Simulation summary

PBE0@PBE gives In3GaP4 (space group P-43m) (-2% uniaxial strain along [110]) a computed energy band gap of 1.9 eV. Measurements on In0.75Ga0.25P (P63mc) find a band gap of 1.6 eV (nanostructure, 10 K, photoluminescence assigned to band-to-band emission).
PBE+D3(BJ) gives monoclinic ReMoTe4 (space group #8) ([010]–[100] shear strain: +0.75%) a density of states within about 0.2 eV of the Fermi energy of 0.445 states/eV per atom, an E(ε) − E(0) of 0.092 meV atom⁻¹ and a tangential stress of 0.163 GPa.
DFT (PBEsol) gives orthorhombic ZnHg2Pd (space group #25) (+3% equibiaxial strain in (001), other strain components zero) a computed energy band gap of 0.0 eV.
MS2 predicts that Pb2MoO5 (space group C2/m) has a computed min. direct gap of 3.019 eV.
optB86b-vdW predicts that rhombohedral ordered GaTe0.5Se0.5 (space group #160) has a formation energy from the elements of -0.4 eV per atom.
PBE+D3(BJ) predicts that hexagonal ReMo3S4Se4 (space group #187) ((0001) in-plane biaxial strain of +1%) has a strain perpendicular to the (0001) plane of -0.354 %.
r2SCAN+D3(BJ)-ATM predicts that tetragonal ordered In0.25Ga0.25Al0.5N (space group #82) has a lowest zone-centre optic mode frequency (negative when imaginary) of 182.6 cm⁻¹, an average ε∞ of 5.169, a n∞ (orientational average) of 2.274 and a birefringence (ne − no) of -0.016.
GLLB-SC gives 6H-SiC (space group P63mc) (-0.5% uniaxial strain along [11-20]) (remark: doubtful: the k-points may have missed a band edge, or a crossing of bands) an effective mass of electrons of 0.59 m₀. Experiment gives unstrained SiC (6H, P63mc) an electron mass of 0.69 m_e.
HSE06@PBE predicts that AlBN2 (space group Pm) (+1.2% biaxial strain in the (001) plane) has a computed min. direct gap of 4.483 eV.
DFT (PBE) gives rhombohedral LaKO2 (space group #166) an effective mass of electrons of 0.88 m₀.
DFT (PBE) gives orthorhombic ordered Sn0.5Ge0.5 (space group #51) a shear modulus (VRH average) of 26.01 GPa, a Hill-averaged Young's modulus of 65.48 GPa, a ν (Hill average) of 0.259, a HV (empirical estimate) of 3.928 GPa, a polycrystalline longitudinal elastic wave velocity vl of 3.883 km s⁻¹ and a transverse wave speed cT in a polycrystalline solid of 2.216 km s⁻¹.
MACE-MPA-0 (machine-learned potential) predicts that FeMg2TaO6 (space group Fm-3m) (remark: without LO-TO splitting) has a maximum zone-center phonon frequency (no LO-TO splitting) of 802 cm⁻¹.
rSCAN predicts that rhombohedral ordered CdS0.2Se0.8 (space group #160) ((001) in-plane biaxial strain of +2%) has a hole conductivity effective mass (directional harmonic mean) of 0.278 m₀, an E(ε) − E(0) of 6.155 meV atom⁻¹ and a mean in-plane normal stress in the tension-positive convention of 1.725 GPa.
GFN1-xTB (tight binding) gives InGa3O6 (space group R3) (+2% biaxial strain in the (0001) plane) a V/N of 11 Å³/atom.
r2SCAN meta-GGA predicts that hexagonal TlScS2 (space group #194) ((10-10) in-plane biaxial strain of -1%) has a lowest zone-centre optic mode frequency (negative when imaginary) of 35.09 cm⁻¹, an average ε∞ of 7.976 and a n∞ (orientational average) of 2.824.
DFT-LDA predicts that tetragonal ordered Sn1.5Ge0.5C (space group #119) has a V/N of 19 Å³/atom.